Simulation summary

Compound & Space group & Method & Remark & Result & observed \\
\hline
FeVSiO5 & P4122 & r2SCAN+U & the magnetic order is undecided & highest magnetic moment on any atom 3.99 Bohr magnetons; saturation magnetisation μ_0M_s 0.00 T; ferromagnetic stabilization energy relative to the lowest competing magnetic order -133.7 meV per magnetic atom & - \\
ZnCo4Fe6GeO16 & Cm & r2SCAN+U & - & highest magnetic moment on any atom 3.99 Bohr magnetons; saturation magnetisation μ_0M_s 1.17 T; ferromagnetic stabilization energy relative to the lowest competing magnetic order -60 meV per magnetic atom & - \\
LiMnO2 & I41/a & r2SCAN+U & - & highest magnetic moment on any atom 3.36 Bohr magnetons; saturation magnetisation μ_0M_s 0.00 T; ferromagnetic stabilization energy relative to the lowest competing magnetic order -25 meV per magnetic atom & LiMnO2 (Pmmn): ordered moment = 3.69 μB (for Mn, 11 K, neutron powder diffraction) \\
Fe7V3O16 & P1 & r2SCAN+U & the magnetic order is undecided & highest magnetic moment on any atom 3.91 Bohr magnetons; saturation magnetisation μ_0M_s 0.29 T; ferromagnetic stabilization energy relative to the lowest competing magnetic order -78 meV per magnetic atom & - \\
MoNi3As3 & Pbcm & r2SCAN+rVV10 & - & highest magnetic moment on any atom 0.87 Bohr magnetons; saturation magnetisation μ_0M_s 0.00 T; spin polarization ratio at the Fermi energy (absolute value) 0.00 %; ferromagnetic stabilization energy relative to the lowest competing magnetic order -98 meV per magnetic atom & - \\
TiRu2O7 & P21212 & r2SCAN+rVV10 & - & highest magnetic moment on any atom 1.07 Bohr magnetons; saturation magnetisation μ_0M_s 0.00 T; spin polarization ratio at the Fermi energy (absolute value) 0.00 % & - \\
ScTiMn4 & R3m & r2SCAN meta-GGA & the magnetic order is undecided & highest magnetic moment on any atom 3.15 Bohr magnetons; saturation magnetisation μ_0M_s 0.46 T; spin polarization ratio at the Fermi energy (absolute value) 12 % & - \\
GaRuO3 & P21/c & r2SCAN meta-GGA & - & highest magnetic moment on any atom 0.90 Bohr magnetons; saturation magnetisation μ_0M_s 0.00 T; spin polarization ratio at the Fermi energy (absolute value) 0.00 % & - \\
SrCoO2F & Pna21 & r2SCAN+U & - & highest magnetic moment on any atom 2.84 Bohr magnetons; saturation magnetisation μ_0M_s 0.00 T & - \\
NaFe4In5Mo6O32 & P1 & r2SCAN+U & the magnetic order is undecided & highest magnetic moment on any atom 3.84 Bohr magnetons; saturation magnetisation μ_0M_s 0.04 T; spin polarization ratio at the Fermi energy (absolute value) 6 %; ferromagnetic stabilization energy relative to the lowest competing magnetic order -164 meV per magnetic atom & - \\
NaCuVF7 & C2/c & r2SCAN+U & - & highest magnetic moment on any atom 0.76 Bohr magnetons; saturation magnetisation μ_0M_s 0.00 T; ferromagnetic stabilization energy relative to the lowest competing magnetic order -17 meV per magnetic atom & - \\
ErFe4Ge2 & P42/mnm & r2SCAN meta-GGA & 4f moments left out & highest magnetic moment on any atom 2.69 Bohr magnetons; saturation magnetisation μ_0M_s 1.10 T; spin polarization ratio at the Fermi energy (absolute value) 25 %; ferromagnetic stabilization energy relative to the lowest competing magnetic order 38 meV per magnetic atom & - \\